Ge$_3$C in R3m, under uniaxial strain of -1.5% in the [11-20] direction by HISS -> density of states within about 0.2 eV of the Fermi level 0.052 states/eV per atom
Pb$_2$MnI$_6$ in P-31m by DFT-LDA (remark: doubtful: it includes the strain energy of another functional's geometry) -> formation energy -0.8 eV per atom
magnesium titanate (MgTiO$_3$) in Cmcm, in the unit cell of MgSiO$_3$ by HSE (remark: without LO-TO splitting) -> highest zone-center phonon 915 cm⁻¹; vs measured: unstrained MgTiO3 (R-3): highest zone-centre phonon = 714 cm⁻¹ (powder, 293 K, Raman spectroscopy)
Li$_4$HfPtO$_6$ in C2 by r2SCAN+D3(BJ)-ATM (remark: doubtful) -> hole mass (harmonic mean over directions) 2.492 m_e
Ag2Ni2AsP in P4mm, on the lattice of Rh2Ni2AsP by r²SCAN -> resistivity times mean free path, ρλ (along c) 9.531 10⁻¹⁶ Ω m²
brookite (titanium dioxide), ε = +1.6% along [001], all other strain components zero by DFT-LDA -> calculated smallest direct gap 2.252 eV; vs measured: unstrained TiO2 (brookite, Pbca): band gap = 3.0 eV
Ir$_3$Ga in Cmmm by vdW-DF-cx -> calculated band gap 0.0 eV
Mg$_2$AlTaO$_6$ in Fm-3m by r²SCAN -> volume 11 Å³ per atom